Relaxed structures from a DFT study of interstitial Pt in LiNbO3 (R3c)

They can include metastable forms and reference structures, such as a clean host or a free molecule. Learned potentials proposed many of the starting structures, and made any amorphous part.

A periodic cell (Li16Nb16O48Pt, charge +3, net moment 1 μB), relaxed in DD-RSH-CAM:
81
Lattice="-5.1376 -8.8986 0 -10.2753 0 0 -5.1376 -2.9662 -9.2559" pbc="T T T"
Nb -10.339 -5.985 -8.576
Nb -18.037 -10.339 -8.544
Nb -12.869 -10.331 -8.537
Nb -15.428 -5.898 -8.439
O -14.509 -10.571 -7.651
O -9.376 -10.602 -7.674
O -17.422 -8.842 -7.657
O -9.312 -7.19 -7.664
O -9.683 -4.41 -7.686
O -11.881 -2.776 -7.694
O -12.267 -8.835 -7.635
O -14.445 -7.223 -7.585
O -11.94 -6.157 -7.629
O -6.802 -6.134 -7.623
O -14.818 -4.402 -7.572
O -6.735 -2.734 -7.636
Li -15.492 -8.885 -7.013
Li -10.276 -8.884 -6.976
Li -12.891 -4.389 -6.961
Li -7.715 -4.439 -6.946
Nb -10.294 -3.041 -6.452
Nb -12.881 -7.375 -6.256
Nb -7.724 -7.359 -6.23
Nb -5.222 -2.896 -6.237
O -10.945 -10.298 -5.355
O -8.821 -8.621 -5.392
O -16.146 -10.423 -5.305
O -13.893 -8.708 -5.322
O -16.4 -7.659 -5.329
O -11.28 -7.613 -5.306
O -13.481 -5.863 -5.334
O -8.339 -5.856 -5.334
O -11.301 -4.197 -5.322
O -6.202 -4.191 -5.33
O -8.788 -3.167 -5.314
O -13.79 -3.078 -5.333
Li -10.269 -5.887 -4.682
Li -5.213 -5.876 -4.663
Li -7.724 -1.522 -4.68
Pt -2.57 -1.498 -4.416
Nb -15.33 -8.852 -3.974
Li -10.283 -2.995 -3.951
Nb -10.389 -8.791 -3.941
Nb -12.865 -4.535 -3.903
Nb -7.734 -4.427 -3.902
O -6.842 -9.145 -3.111
O -4.121 -1.325 -3.126
O -11.931 -9.117 -3.017
O -14.844 -7.396 -2.998
O -9.695 -7.366 -3.014
O -11.876 -5.774 -3.017
O -6.73 -5.711 -3.02
O -4.211 -4.668 -3.032
O -9.406 -4.591 -3.036
O -7.151 -2.898 -3.031
O -9.38 -1.353 -3.037
O -12.093 -3.025 -2.935
Li -7.747 -7.395 -2.378
Li -5.187 -2.95 -2.4
Li -12.866 -7.422 -2.242
Li -10.305 -2.944 -1.861
Nb -10.306 -5.896 -1.566
Nb -5.185 -5.921 -1.589
Nb -7.752 -1.483 -1.575
Nb -2.588 -1.474 -1.496
O -8.366 -8.861 -0.702
O -13.492 -8.846 -0.744
O -11.328 -7.185 -0.719
O -6.201 -7.205 -0.716
O -13.844 -6.151 -0.71
O -8.684 -6.144 -0.703
O -10.899 -4.391 -0.659
O -5.801 -4.393 -0.704
O -8.77 -2.75 -0.653
O -3.611 -2.772 -0.713
O -6.128 -1.706 -0.725
O -11.252 -1.674 -0.631
Li -10.354 -8.873 -0.183
Li -7.77 -4.434 -0.069
Li -5.142 -8.85 -0.029
Li -2.577 -4.444 -0.024

A periodic cell (Li16Nb16O48Pt, charge +2), relaxed in DD-RSH-CAM with forces of up to 0.11 eV/Å left:
81
Lattice="-5.1376 -8.8986 0 -10.2753 0 0 -5.1376 -2.9662 -9.2559" pbc="T T T"
Li -17.987 -7.481 -9.249
Li -10.346 -3.076 -9.238
Li -12.793 -7.52 -8.814
Nb -17.962 -10.44 -8.576
Nb -12.856 -10.468 -8.496
Nb -15.381 -5.996 -8.548
Nb -10.273 -6.008 -8.536
O -9.305 -10.679 -7.687
O -17.367 -8.919 -7.695
O -9.267 -7.316 -7.68
O -6.731 -6.235 -7.705
O -14.751 -4.472 -7.698
O -11.807 -2.829 -7.68
O -6.649 -2.795 -7.65
O -14.485 -10.621 -7.646
O -12.238 -8.958 -7.624
O -14.376 -7.287 -7.649
O -11.899 -6.287 -7.623
O -9.716 -4.536 -7.62
Li -7.695 -4.498 -7.221
Li -10.265 -8.956 -6.996
Li -15.404 -8.904 -6.988
Li -12.8 -4.55 -7.019
Nb -7.708 -7.503 -6.254
Nb -5.07 -3.011 -6.284
Nb -10.318 -2.977 -6.24
Nb -12.836 -7.459 -6.146
O -6.123 -4.301 -5.483
O -8.707 -8.777 -5.36
O -16.371 -7.703 -5.372
O -8.323 -5.943 -5.406
O -11.263 -4.314 -5.351
O -8.641 -3.173 -5.419
O -16.065 -10.404 -5.315
O -10.836 -10.414 -5.343
O -13.877 -8.77 -5.306
O -11.219 -7.711 -5.29
O -13.459 -5.957 -5.313
O -13.752 -3.26 -5.326
Li -15.432 -5.972 -4.703
Li -10.248 -5.989 -4.738
Li -7.708 -1.512 -4.655
Li -12.83 -1.5 -4.594
Nb -7.697 -4.453 -4.164
Nb -10.264 -9.043 -3.941
Nb -15.407 -8.933 -3.934
Nb -12.804 -4.433 -3.945
O -6.523 -5.48 -3.168
O -14.824 -7.405 -3.066
O -11.746 -5.809 -3.069
O -7.176 -2.946 -3.062
O -11.876 -9.194 -3.042
O -6.837 -9.137 -3.018
O -9.539 -7.512 -3.035
O -9.204 -4.769 -3.046
O -4.081 -4.736 -2.964
O -12.189 -2.988 -3.028
O -4.125 -1.385 -2.993
O -9.32 -1.298 -3.001
Li -12.86 -7.51 -2.368
Li -5.141 -3.023 -2.355
Li -10.272 -2.96 -2.336
Pt -7.726 -7.54 -2.107
Nb -10.365 -5.962 -1.702
Nb -5.101 -5.945 -1.678
Li -7.723 -4.451 -1.67
Nb -7.68 -1.55 -1.625
Nb -2.623 -1.576 -1.502
O -6.171 -7.383 -0.828
O -8.545 -6.187 -0.841
O -8.658 -2.915 -0.765
O -13.424 -8.919 -0.742
O -11.255 -7.276 -0.748
O -13.824 -6.228 -0.728
O -10.845 -4.499 -0.739
O -5.9 -4.546 -0.737
O -3.608 -2.963 -0.743
O -11.213 -1.81 -0.735
O -6.084 -1.812 -0.713
O -3.27 -0.362 -0.306
Li -10.239 -0.091 -0.096

A periodic cell (Li16Nb16O48Pt, charge +1, net moment 1 μB), relaxed in DD-RSH-CAM with forces of up to 0.10 eV/Å left:
81
Lattice="-5.1376 -8.8986 0 -10.2753 0 0 -5.1376 -2.9662 -9.2559" pbc="T T T"
Li -12.806 -7.428 -8.838
Nb -17.96 -10.363 -8.594
Nb -12.804 -10.362 -8.581
Nb -15.369 -5.908 -8.572
Nb -10.274 -5.926 -8.589
O -14.453 -10.612 -7.732
O -9.316 -10.596 -7.706
O -17.356 -8.849 -7.688
O -14.362 -7.205 -7.651
O -9.238 -7.201 -7.721
O -6.712 -6.151 -7.703
O -14.76 -4.402 -7.7
O -9.66 -4.414 -7.71
O -11.83 -2.754 -7.694
O -6.674 -2.751 -7.684
O -12.225 -8.865 -7.636
O -11.867 -6.166 -7.647
Li -7.694 -4.446 -7.135
Li -15.391 -8.895 -6.993
Li -10.25 -8.856 -7.049
Li -12.824 -4.456 -6.993
Nb -7.675 -7.418 -6.279
Nb -10.274 -2.925 -6.315
Nb -5.101 -2.906 -6.292
Nb -12.854 -7.382 -6.201
O -16.009 -10.322 -5.429
O -10.851 -10.328 -5.37
O -8.708 -8.67 -5.388
O -16.358 -7.618 -5.359
O -11.197 -7.593 -5.351
O -13.413 -5.857 -5.385
O -8.327 -5.872 -5.426
O -11.274 -4.227 -5.378
O -6.097 -4.247 -5.395
O -13.744 -3.155 -5.418
O -8.64 -3.169 -5.431
O -13.844 -8.689 -5.326
Li -17.913 -10.288 -4.762
Li -12.84 -10.369 -4.658
Li -15.357 -5.913 -4.728
Li -10.259 -5.877 -4.694
Nb -7.694 -4.434 -4.123
Nb -10.306 -8.78 -3.973
Nb -12.734 -4.353 -3.954
Nb -15.381 -8.906 -3.92
O -4.169 -5.029 -3.156
O -11.898 -9.126 -3.069
O -6.772 -9.139 -3.077
O -9.657 -7.323 -3.059
O -7.209 -2.954 -3.071
O -11.998 -2.894 -3.068
O -14.831 -7.464 -2.966
O -11.792 -5.676 -3.034
O -6.742 -5.65 -3.008
O -9.255 -4.681 -3.046
O -9.265 -1.296 -3.046
O -4.115 -1.099 -2.997
Pt -4.51 -3.075 -2.894
Li -7.682 -7.412 -2.402
Li -10.159 -2.966 -2.4
Li -12.868 -7.367 -2.349
Li -7.683 -4.418 -1.651
Nb -10.269 -5.884 -1.628
Nb -5.156 -5.914 -1.608
Nb -7.656 -1.459 -1.631
Nb -2.471 -1.44 -1.639
O -13.439 -8.852 -0.751
O -6.147 -7.249 -0.753
O -8.631 -2.839 -0.76
O -3.535 -2.784 -0.769
O -8.268 -8.857 -0.74
O -11.271 -7.192 -0.748
O -13.812 -6.125 -0.717
O -8.604 -6.052 -0.742
O -10.864 -4.379 -0.736
O -11.167 -1.668 -0.717
O -6.088 -1.673 -0.7
O -5.908 -4.48 -0.647
Li -15.376 -8.866 -0.073
Li -10.227 -8.886 -0.092
Li -12.813 -4.427 -0.027

A periodic cell (Li16Nb16O48Pt), relaxed in DD-RSH-CAM with forces of up to 0.25 eV/Å left:
81
Lattice="-5.1376 -8.8986 0 -10.2753 0 0 -5.1376 -2.9662 -9.2559" pbc="T T T"
Li -17.935 -7.415 -9.206
Li -12.813 -7.436 -8.822
Nb -17.964 -10.364 -8.601
Nb -12.809 -10.392 -8.618
Nb -15.404 -5.886 -8.607
Nb -10.252 -5.937 -8.553
O -14.456 -10.627 -7.755
O -9.324 -10.592 -7.735
O -12.248 -8.881 -7.668
O -17.362 -8.842 -7.689
O -14.363 -7.192 -7.661
O -6.702 -6.163 -7.67
O -14.771 -4.392 -7.73
O -6.667 -2.761 -7.706
O -11.82 -2.734 -7.703
O -9.279 -7.236 -7.647
O -11.883 -6.167 -7.632
O -9.699 -4.411 -7.644
Li -7.693 -4.442 -7.163
Li -10.298 -8.89 -7.053
Li -15.376 -8.892 -6.993
Li -12.834 -4.446 -6.977
Nb -7.672 -7.418 -6.259
Nb -10.274 -2.92 -6.303
Nb -5.082 -2.923 -6.291
Nb -12.883 -7.37 -6.218
O -13.667 -3.163 -5.554
O -16.005 -10.299 -5.435
O -10.841 -10.315 -5.423
O -8.689 -8.684 -5.369
O -11.207 -7.604 -5.355
O -13.417 -5.852 -5.368
O -8.331 -5.874 -5.411
O -6.101 -4.253 -5.415
O -11.267 -4.209 -5.363
O -8.631 -3.15 -5.423
O -13.842 -8.686 -5.344
O -16.356 -7.604 -5.348
Li -17.888 -10.272 -4.755
Li -12.85 -10.356 -4.654
Li -15.352 -5.913 -4.709
Li -10.302 -5.859 -4.688
Nb -7.693 -4.429 -4.122
Nb -10.308 -8.776 -4.008
Nb -12.784 -4.297 -3.958
Nb -15.401 -8.904 -3.896
O -4.203 -4.998 -3.158
O -11.877 -9.149 -3.082
O -6.748 -9.127 -3.072
O -9.676 -7.327 -3.08
O -9.264 -4.668 -3.058
O -7.194 -2.955 -3.069
O -11.934 -2.871 -3.081
O -14.812 -7.44 -2.971
O -11.821 -5.642 -3.034
O -6.749 -5.643 -3.009
Pt -4.483 -3.044 -2.978
O -9.241 -1.285 -3.039
O -4.081 -1.096 -3.02
Li -7.677 -7.478 -2.352
Li -12.872 -7.35 -2.359
Li -10.157 -2.915 -2.398
Nb -10.29 -5.879 -1.652
Nb -5.146 -5.887 -1.617
Li -7.684 -4.43 -1.638
Nb -2.592 -1.593 -1.648
Nb -7.631 -1.468 -1.626
O -13.429 -8.855 -0.758
O -8.26 -8.888 -0.769
O -11.282 -7.193 -0.77
O -6.144 -7.234 -0.77
O -8.616 -6.063 -0.778
O -8.612 -2.849 -0.775
O -13.807 -6.106 -0.72
O -10.876 -4.405 -0.716
O -11.173 -1.734 -0.746
O -6.06 -1.678 -0.693
O -5.891 -4.465 -0.632
O -3.413 -2.74 -0.43
Li -15.417 -8.9 -0.121
Li -10.213 -8.883 -0.073

A periodic cell (Li16Nb16O48Pt, charge -1, net moment 1 μB), relaxed in DD-RSH-CAM with forces of up to 0.16 eV/Å left:
81
Lattice="-5.1376 -8.8986 0 -10.2753 0 0 -5.1376 -2.9662 -9.2559" pbc="T T T"
Li -17.913 -7.442 -9.208
Li -12.791 -7.425 -8.84
Nb -17.945 -10.41 -8.657
Nb -12.811 -10.393 -8.607
Nb -15.382 -5.876 -8.627
Nb -10.257 -5.933 -8.54
O -9.306 -10.589 -7.75
O -14.455 -10.624 -7.731
O -17.368 -8.852 -7.708
O -12.237 -8.883 -7.662
O -9.295 -7.254 -7.66
O -6.688 -6.178 -7.677
O -14.763 -4.385 -7.729
O -6.677 -2.763 -7.699
O -11.802 -2.743 -7.699
O -14.355 -7.195 -7.649
O -11.884 -6.157 -7.627
O -9.678 -4.42 -7.619
Li -7.684 -4.492 -7.235
Li -10.266 -8.914 -7.064
Li -15.396 -8.9 -7.012
Li -12.822 -4.439 -6.978
Nb -7.66 -7.447 -6.298
Nb -10.272 -2.923 -6.283
Nb -5.061 -2.923 -6.306
Nb -12.9 -7.371 -6.218
O -13.644 -3.161 -5.551
O -8.33 -5.904 -5.478
O -16.012 -10.307 -5.415
O -10.847 -10.304 -5.429
O -8.696 -8.706 -5.369
O -16.354 -7.627 -5.351
O -11.214 -7.579 -5.353
O -13.435 -5.854 -5.366
O -11.259 -4.216 -5.35
O -6.037 -4.234 -5.418
O -8.636 -3.127 -5.385
O -13.838 -8.689 -5.332
Li -17.903 -10.247 -4.755
Li -15.348 -5.935 -4.678
Li -10.279 -5.865 -4.671
Li -12.819 -10.365 -4.647
Nb -7.681 -4.483 -4.184
Nb -10.308 -8.764 -4.034
Nb -15.408 -8.902 -3.888
Nb -12.801 -4.293 -3.949
O -4.23 -4.977 -3.163
O -11.882 -9.124 -3.092
O -6.757 -9.122 -3.06
O -9.675 -7.319 -3.099
O -11.951 -2.863 -3.066
O -14.815 -7.428 -2.98
O -6.753 -5.656 -3.01
O -11.864 -5.636 -3.021
O -9.314 -4.665 -2.977
Pt -4.524 -3.026 -2.983
O -7.183 -2.902 -2.974
O -9.26 -1.278 -3.019
O -4.096 -1.079 -2.999
Li -10.159 -2.914 -2.404
Li -7.698 -7.488 -2.336
Li -12.86 -7.374 -2.342
Nb -10.263 -5.829 -1.68
Li -7.74 -4.385 -1.701
Nb -7.579 -1.517 -1.673
Nb -5.163 -5.88 -1.61
Nb -2.611 -1.598 -1.649
O -13.412 -8.837 -0.771
O -11.29 -7.182 -0.775
O -6.146 -7.239 -0.769
O -8.621 -6.092 -0.758
O -8.271 -8.895 -0.75
O -13.826 -6.087 -0.729
O -10.885 -4.402 -0.692
O -8.627 -2.825 -0.723
O -11.186 -1.727 -0.736
O -6.044 -1.664 -0.658
O -5.906 -4.456 -0.627
O -3.413 -2.749 -0.427
Li -15.376 -8.903 -0.181
Li -10.217 -8.852 -0.073

A periodic cell (Li16Nb16O48Pt, charge -2), relaxed in DD-RSH-CAM with forces of up to 0.18 eV/Å left:
81
Lattice="-5.1376 -8.8986 0 -10.2753 0 0 -5.1376 -2.9662 -9.2559" pbc="T T T"
Li -12.881 -7.518 -9.252
Nb -17.927 -10.421 -8.594
Nb -12.868 -10.43 -8.601
Nb -15.428 -5.871 -8.586
Nb -10.282 -5.95 -8.527
O -12.266 -8.82 -7.789
O -14.396 -7.218 -7.662
O -9.268 -7.224 -7.677
O -6.785 -6.199 -7.677
O -11.902 -6.129 -7.675
O -14.474 -10.644 -7.648
O -17.349 -8.957 -7.58
O -14.84 -4.417 -7.634
O -9.654 -4.419 -7.65
O -11.877 -2.793 -7.57
O -6.696 -2.75 -7.61
O -9.232 -10.63 -7.547
Li -15.355 -8.915 -6.991
Li -10.365 -8.873 -6.972
Li -7.665 -4.432 -6.992
Li -12.903 -4.498 -6.904
Nb -12.906 -7.436 -6.276
Nb -7.683 -7.349 -6.24
Nb -10.233 -3 -6.235
Nb -5.216 -2.866 -6.222
Li -17.906 -10.232 -5.872
O -11.206 -10.123 -5.587
O -8.774 -8.606 -5.46
O -16.031 -10.366 -5.39
O -13.903 -8.731 -5.371
O -11.239 -7.572 -5.404
O -13.446 -5.961 -5.354
O -8.3 -5.845 -5.35
O -13.704 -3.405 -5.41
O -16.387 -7.649 -5.296
O -11.224 -4.291 -5.289
O -6.133 -4.223 -5.315
O -8.645 -3.188 -5.319
Li -12.902 -10.333 -4.724
Li -10.26 -5.983 -4.599
Li -15.304 -5.876 -4.617
Nb -10.411 -8.861 -4.043
Pt -3.913 -2.166 -4.002
Nb -15.441 -8.947 -3.908
Nb -7.677 -4.467 -3.891
Nb -12.731 -4.387 -3.867
O -11.99 -9.15 -3.069
O -9.688 -7.296 -3.137
O -6.74 -9.166 -2.982
O -14.791 -7.479 -2.992
O -11.826 -5.842 -2.958
O -6.671 -5.754 -3.014
O -4.108 -4.894 -3.008
O -9.279 -4.683 -2.998
O -7.083 -2.959 -2.981
O -9.272 -1.343 -3.043
O -11.843 -3.2 -2.724
O -4.263 -0.92 -2.593
Li -12.854 -7.419 -2.439
Li -7.811 -7.503 -2.309
Li -10.105 -3.011 -2.243
Li -5.28 -3.091 -2.093
Nb -10.305 -5.996 -1.651
Nb -2.578 -1.607 -1.714
Nb -5.087 -5.967 -1.604
Nb -7.71 -1.483 -1.619
O -8.637 -6.261 -0.781
O -13.486 -8.901 -0.687
O -11.255 -7.341 -0.687
O -6.061 -7.25 -0.69
O -13.753 -6.187 -0.661
O -5.727 -4.431 -0.729
O -8.705 -2.796 -0.735
O -3.589 -2.811 -0.694
O -11.167 -1.783 -0.653
O -6.103 -1.735 -0.716
O -8.164 -8.889 -0.611
O -10.837 -4.551 -0.632
Li -4.987 -0.081 -0.194
Li -12.816 -4.422 -0.05
Li -0.075 -0.069 -0.02

A periodic cell (Li16Nb16O48Pt, charge +5, atomic moments summing to 0.9 μB), relaxed in r2SCAN with forces of up to 0.22 eV/Å left:
81
Lattice="-5.1376 -8.8986 0 -10.2753 0 0 -5.1376 -2.9662 -9.2559" pbc="T T T"
Li -17.965 -7.439 -9.229
Nb -12.937 -10.281 -8.6
Nb -10.318 -6.031 -8.591
Nb -18.043 -10.338 -8.54
Nb -15.404 -5.894 -8.426
O -9.448 -10.572 -7.678
O -9.589 -4.41 -7.701
O -11.907 -2.846 -7.698
O -14.578 -10.495 -7.65
O -17.36 -8.819 -7.65
O -12.171 -8.83 -7.632
O -14.456 -7.312 -7.592
O -9.333 -7.29 -7.61
O -11.981 -6.121 -7.642
O -6.844 -6.1 -7.61
O -6.823 -2.817 -7.644
O -14.732 -4.385 -7.524
Li -12.843 -4.455 -7.058
Li -15.514 -8.889 -6.963
Li -10.262 -8.911 -6.956
Li -7.762 -4.493 -6.895
Nb -10.277 -3.072 -6.489
Nb -5.379 -2.89 -6.353
Nb -12.854 -7.421 -6.305
Nb -7.689 -7.357 -6.235
O -13.561 -5.861 -5.359
O -16.242 -10.368 -5.3
O -10.977 -10.287 -5.325
O -8.668 -8.859 -5.326
O -13.841 -8.8 -5.329
O -16.332 -7.615 -5.32
O -11.171 -7.557 -5.344
O -8.417 -5.869 -5.331
O -6.205 -4.264 -5.332
O -11.334 -4.231 -5.344
O -8.759 -3.132 -5.31
O -13.753 -2.949 -5.296
Li -10.248 -5.861 -4.662
Li -5.25 -5.875 -4.641
Li -7.72 -1.546 -4.605
Pt -2.595 -1.495 -4.385
Nb -15.272 -8.84 -3.966
Nb -12.917 -4.62 -3.97
Nb -10.416 -8.751 -3.939
Nb -7.733 -4.43 -3.888
Li -10.29 -2.98 -3.942
O -6.886 -9.116 -3.114
O -4.282 -4.592 -3.06
O -12.131 -2.866 -3.11
O -4.109 -1.346 -3.104
O -11.994 -9.053 -3.013
O -14.744 -7.35 -3
O -9.63 -7.318 -3.021
O -11.899 -5.814 -2.992
O -6.744 -5.793 -3.027
O -9.474 -4.534 -3.042
O -7.089 -2.874 -3.027
O -9.39 -1.416 -3.02
Li -7.746 -7.4 -2.405
Li -5.192 -2.954 -2.381
Li -12.871 -7.421 -2.162
Li -10.257 -2.913 -1.85
Nb -10.325 -5.868 -1.574
Nb -5.187 -5.933 -1.598
Nb -7.726 -1.481 -1.563
Nb -2.588 -1.474 -1.441
O -13.541 -8.813 -0.748
O -8.456 -8.828 -0.698
O -6.187 -7.287 -0.728
O -11.31 -7.227 -0.712
O -13.794 -6.099 -0.712
O -8.62 -6.073 -0.704
O -5.866 -4.364 -0.721
O -10.967 -4.336 -0.673
O -3.558 -2.876 -0.694
O -6.049 -1.664 -0.724
O -8.749 -2.8 -0.626
O -11.182 -1.619 -0.626
Li -10.382 -8.875 -0.172
Li -15.395 -8.828 -0.084
Li -7.755 -4.393 -0.071

A periodic cell (Li16Nb16O48Pt), relaxed in r2SCAN with forces of up to 0.37 eV/Å left:
81
Lattice="-5.1376 -8.8986 0 -10.2753 0 0 -5.1376 -2.9662 -9.2559" pbc="T T T"
Li -17.924 -7.431 -9.184
Li -12.821 -7.432 -8.832
Nb -17.968 -10.372 -8.602
Nb -12.807 -10.401 -8.609
Nb -15.397 -5.857 -8.616
Nb -10.256 -5.941 -8.564
O -14.517 -10.564 -7.756
O -9.37 -10.543 -7.72
O -12.187 -8.859 -7.659
O -17.28 -8.827 -7.698
O -14.393 -7.256 -7.665
O -9.288 -7.312 -7.661
O -11.935 -6.108 -7.656
O -6.745 -6.121 -7.67
O -14.693 -4.358 -7.718
O -9.619 -4.391 -7.661
O -11.83 -2.818 -7.721
O -6.67 -2.82 -7.678
Li -7.691 -4.443 -7.13
Li -15.377 -8.888 -6.957
Li -10.299 -8.887 -7.015
Li -12.815 -4.437 -6.963
Nb -7.674 -7.425 -6.276
Nb -10.27 -2.922 -6.306
Nb -12.896 -7.367 -6.233
Nb -5.07 -2.912 -6.246
O -13.573 -3.084 -5.566
O -16.074 -10.28 -5.436
O -10.929 -10.27 -5.418
O -13.826 -8.762 -5.353
O -8.687 -8.759 -5.383
O -11.155 -7.505 -5.382
O -8.407 -5.856 -5.433
O -13.496 -5.812 -5.395
O -11.24 -4.279 -5.371
O -6.081 -4.344 -5.435
O -8.569 -3.089 -5.43
O -16.304 -7.574 -5.346
Li -17.905 -10.262 -4.709
Li -15.369 -5.953 -4.696
Li -12.84 -10.356 -4.619
Li -10.282 -5.841 -4.646
Nb -7.692 -4.442 -4.143
Nb -10.323 -8.735 -4.029
Nb -12.793 -4.302 -3.976
Nb -15.403 -8.923 -3.9
O -4.264 -4.999 -3.208
O -11.947 -9.074 -3.089
O -6.807 -9.084 -3.073
O -9.581 -7.281 -3.093
O -9.294 -4.609 -3.055
O -7.065 -2.944 -3.074
O -11.902 -2.834 -3.098
O -9.24 -1.379 -3.051
O -14.74 -7.449 -2.965
O -11.837 -5.707 -3.046
O -6.772 -5.724 -3.012
Pt -4.575 -3.06 -3.011
O -4.135 -1.124 -3.007
Li -7.684 -7.477 -2.315
Li -12.86 -7.346 -2.332
Li -10.165 -2.926 -2.35
Nb -2.601 -1.599 -1.674
Nb -10.287 -5.887 -1.65
Nb -5.147 -5.899 -1.615
Li -7.686 -4.434 -1.632
Nb -7.635 -1.458 -1.64
O -8.32 -8.874 -0.756
O -13.502 -8.835 -0.761
O -11.26 -7.279 -0.782
O -6.121 -7.312 -0.776
O -8.566 -6.024 -0.762
O -8.598 -2.905 -0.769
O -11.131 -1.673 -0.755
O -13.745 -6.062 -0.733
O -10.938 -4.383 -0.726
O -6.001 -1.638 -0.713
O -5.958 -4.454 -0.634
O -3.396 -2.83 -0.465
Li -15.412 -8.9 -0.067
Li -10.21 -8.886 -0.045

A periodic cell (Li16Nb16O48Pt, charge -2), relaxed in r2SCAN with forces of up to 0.47 eV/Å left:
81
Lattice="-5.1376 -8.8986 0 -10.2753 0 0 -5.1376 -2.9662 -9.2559" pbc="T T T"
Li -12.877 -7.502 -9.224
Li -5.203 -3.032 -9.229
Nb -17.921 -10.421 -8.617
Nb -12.859 -10.406 -8.587
Nb -15.411 -5.88 -8.591
Nb -10.293 -5.961 -8.524
O -12.171 -8.785 -7.789
O -14.532 -10.58 -7.658
O -14.415 -7.298 -7.674
O -9.279 -7.306 -7.686
O -11.968 -6.076 -7.674
O -6.836 -6.138 -7.702
O -9.573 -4.401 -7.671
O -9.28 -10.579 -7.563
O -17.29 -8.938 -7.575
O -14.766 -4.392 -7.638
O -11.883 -2.863 -7.592
O -6.724 -2.83 -7.611
Li -15.37 -8.914 -6.951
Li -10.343 -8.873 -6.955
Li -7.669 -4.443 -6.955
Li -12.897 -4.493 -6.89
Nb -12.899 -7.444 -6.271
Nb -7.677 -7.344 -6.25
Nb -10.228 -3.003 -6.249
Nb -5.214 -2.873 -6.224
Li -17.92 -10.227 -5.862
O -11.242 -10.112 -5.588
O -8.76 -8.662 -5.455
O -13.625 -3.323 -5.454
O -16.099 -10.362 -5.379
O -13.89 -8.802 -5.374
O -11.181 -7.509 -5.424
O -8.378 -5.822 -5.367
O -16.32 -7.595 -5.308
O -13.504 -5.932 -5.345
O -11.198 -4.37 -5.316
O -6.109 -4.326 -5.334
O -8.583 -3.144 -5.325
Li -12.902 -10.346 -4.679
Li -10.249 -5.975 -4.581
Li -15.317 -5.903 -4.587
Nb -10.409 -8.838 -4.044
Pt -3.938 -2.168 -3.982
Nb -15.453 -8.955 -3.914
Nb -7.666 -4.469 -3.904
Nb -12.725 -4.405 -3.889
O -12.057 -9.094 -3.083
O -9.597 -7.279 -3.15
O -6.818 -9.106 -3.004
O -14.735 -7.469 -2.987
O -11.851 -5.91 -2.981
O -6.7 -5.841 -3.012
O -4.175 -4.843 -3.034
O -9.327 -4.64 -3.007
O -7 -2.938 -2.998
O -9.293 -1.416 -3.046
O -11.804 -3.164 -2.773
O -4.358 -0.973 -2.533
Li -12.867 -7.427 -2.392
Li -7.798 -7.495 -2.275
Li -10.095 -3.014 -2.213
Li -5.268 -3.098 -2.075
Nb -10.293 -5.989 -1.657
Nb -2.571 -1.606 -1.713
Nb -5.102 -5.964 -1.607
Nb -7.713 -1.474 -1.629
O -8.578 -6.189 -0.784
O -13.566 -8.878 -0.695
O -11.221 -7.417 -0.714
O -6.042 -7.324 -0.676
O -13.698 -6.131 -0.685
O -5.813 -4.411 -0.724
O -8.679 -2.872 -0.733
O -3.578 -2.891 -0.707
O -11.123 -1.717 -0.688
O -6.075 -1.697 -0.693
O -8.21 -8.873 -0.622
O -10.912 -4.524 -0.636
Li -4.985 -0.089 -0.15
Li -12.821 -4.435 -0.01

A periodic cell (Li16Nb16O48Pt, charge +4), relaxed in DD-RSH-CAM with forces of up to 0.17 eV/Å left:
81
Lattice="-5.1376 -8.8986 0 -10.2753 0 0 -5.1376 -2.9662 -9.2559" pbc="T T T"
Nb -18.055 -10.313 -8.568
Nb -12.903 -10.317 -8.56
Nb -10.333 -5.989 -8.578
Nb -15.428 -5.88 -8.453
O -9.394 -10.586 -7.695
O -14.526 -10.536 -7.659
O -17.431 -8.82 -7.681
O -9.686 -4.401 -7.69
O -11.883 -2.75 -7.734
O -6.756 -2.704 -7.652
O -12.282 -8.809 -7.642
O -14.445 -7.202 -7.6
O -9.332 -7.199 -7.63
O -11.942 -6.141 -7.638
O -6.803 -6.135 -7.613
O -14.833 -4.382 -7.579
Li -15.509 -8.873 -7.035
Li -10.282 -8.898 -7.013
Li -12.89 -4.366 -7.037
Li -7.724 -4.429 -6.956
Nb -10.316 -3.036 -6.48
Nb -12.869 -7.394 -6.312
Nb -5.254 -2.866 -6.261
Nb -7.697 -7.347 -6.247
O -10.954 -10.265 -5.374
O -16.385 -7.631 -5.357
O -11.242 -7.603 -5.354
O -13.499 -5.848 -5.363
O -11.335 -4.174 -5.369
O -6.232 -4.162 -5.353
O -16.2 -10.385 -5.299
O -8.659 -8.79 -5.323
O -13.887 -8.687 -5.331
O -8.355 -5.889 -5.332
O -8.818 -3.15 -5.33
O -13.807 -3 -5.327
Li -5.265 -5.86 -4.676
Li -10.279 -5.841 -4.703
Li -7.732 -1.526 -4.701
Pt -2.605 -1.446 -4.388
Nb -15.317 -8.837 -3.987
Nb -10.417 -8.751 -3.957
Nb -12.945 -4.562 -3.998
Li -10.302 -2.968 -3.98
Nb -7.747 -4.396 -3.915
O -12.201 -2.829 -3.152
O -6.876 -9.113 -3.129
O -4.245 -4.647 -3.059
O -9.427 -4.547 -3.059
O -4.129 -1.296 -3.133
O -11.934 -9.085 -3.025
O -14.866 -7.378 -3.008
O -9.723 -7.323 -3.044
O -11.894 -5.668 -3.033
O -6.75 -5.683 -3.036
O -7.163 -2.874 -3.043
O -9.392 -1.334 -3.048
Li -7.769 -7.349 -2.414
Li -5.198 -2.939 -2.418
Li -12.881 -7.378 -2.232
Li -10.272 -2.891 -1.88
Nb -10.319 -5.852 -1.587
Nb -5.209 -5.905 -1.601
Nb -7.744 -1.462 -1.579
Nb -2.617 -1.44 -1.479
O -13.495 -8.824 -0.757
O -11.35 -7.137 -0.754
O -8.406 -8.832 -0.692
O -6.229 -7.185 -0.734
O -13.864 -6.133 -0.734
O -8.702 -6.111 -0.718
O -5.806 -4.373 -0.702
O -10.914 -4.336 -0.691
O -3.604 -2.769 -0.712
O -8.776 -2.72 -0.652
O -11.27 -1.651 -0.653
O -6.131 -1.691 -0.729
Li -10.399 -8.836 -0.198
Li -5.151 -8.818 -0.052
Li -7.775 -4.408 -0.112
Li -12.847 -4.447 -0.046
